Calculated properties

crystal; space group; system; functional; result; observed
Sc2AlN3; P2/m, #10; -; DFT-PBE; "a-axis length 5.393 Å; lattice parameter b 3.103 Å; c lattice constant 7.598 Å"; -
MnP-type platinum monogermanide(010) surface; Pnma, #62; d_slab = 7.4 Å; PET-OMAD-S (machine-learned potential); γ_surf 1.38 J/m^2; -
gallium(III) nitride(10-10) surface; -; d_slab = 5.5 Å; vdW-DF2; EA 4.07 eV; electron affinity = 4.06 eV ((10-10) face, scanning tunnelling spectroscopy in vacuum)
Ag2ZnSnO4(010) surface; C2/m, #12; d_slab = 6.4 Å; DFT-PBE; EA 4.97 eV; -